Pt10TlInAsP in Pmm2 was studied in PBE (remark: doubtful: it includes the strain energy of another functional's geometry), where its E_form equals -0.22 eV/atom. Within LDA, Zr3Al in Pm-3m is found to have an electronic density of states near the Fermi level (within about 0.2 eV) of 0.726 states/eV per atom and a mean Fermi velocity ⟨vF⟩ of 3.275 10⁵ m/s. niobium(IV) selenide in P63/mmc, No. 194 was studied in PBE+D3(BJ), where its electronic density of states near the Fermi level (within about 0.2 eV) equals 0.916 states/eV per atom. Within PBEsol, a Sb atom occupying a Ge lattice site (SbGe) (4-fold site) in Ge2SiN4 in R3m, No. 160 (1 in 8) is found to have an a-axis length of 5.778 Å, a cell length c of 14.13 Å, an average distance from the impurity site to the 4 nearest atoms of 1.993 Å and an atomic volume change ΔΩ/Ω0 of 3.631 %. Experiment gives SiO2 (P42/mnm) an optical gap of 8.75 eV (single crystal, 290 K, optical absorption threshold). Within LAK, rutile-type silicon(IV) oxide is found to have a computed largest eigenvalue gap in the neighborhood of the Fermi level of 6.240 eV and a computed HOMO-LUMO gap of 6.240 eV. Within PET-MAD-S 1.6 (machine-learned potential), Zn3STe2 in Cm (remark: without LO-TO splitting) is found to have a maximum zone-center phonon frequency (no LO-TO splitting) of 283 cm⁻¹. Hf4Zr3TiS16 in P-3m1 was studied in LDA, where its computed Eg equals 0.30 eV. Within HSE06, AlBN2 in Pmc21, No. 26 is found to have a computed Eg of 5.44 eV. A 2D form of ordered W0.5Mo0.5Te2 in Cm, No. 8 (1 layer) was studied in HSE06, where its valence band maximum below the vacuum level equals 5.09 eV. P substituting for C in TiTaC2 in R-3m (1 in 14) was studied in PBE, where its electronic density of states near the Fermi level (within about 0.4 eV) equals 0.319 states/eV per atom. The neutral N self-interstitial (N_i) in w-aluminium nitride (36-atom cell) was studied in PBE, where its maximum change in position of a host atom equals 0.624 Å. Within LDA, an ordered Ga0.5Al0.5(100) slab in Aem2, No. 39 (13.7 Å film) is found to have a work function of 4.16 eV. Within PBEsol, Sn substituting for Mo (site 2 of 2) in δ-MoN in P63mc (4.17% Sn) is found to have an electronic density of states near the Fermi level (within about 0.4 eV) of 0.417 states/eV per atom. Within PBE, neutral Ge on the Si site (GeSi) (site 2 of 6) in Si6CGe5 in P3m1, No. 156 (36-atom cell) is found to have a mean radial shift ⟨Δr⟩ of the defect's first neighbours (negative if inward) of 0.043 Å and a maximum change in position of a host atom of 0.049 Å. Within RPBE, Li2F in P-3m1, No. 164 (remark: doubtful: it includes the strain energy of another functional's geometry) is found to have an E_form of -1.80 eV/atom. Within optB88-vdW, neutral Sn on the Si site (SnSi) in ordered Sn0.375Si0.125Ge0.5 in P3m1, No. 156 (32-atom cell) is found to have an electronic density of states near the Fermi level (within about 0.4 eV) of 0.095 states/eV per atom.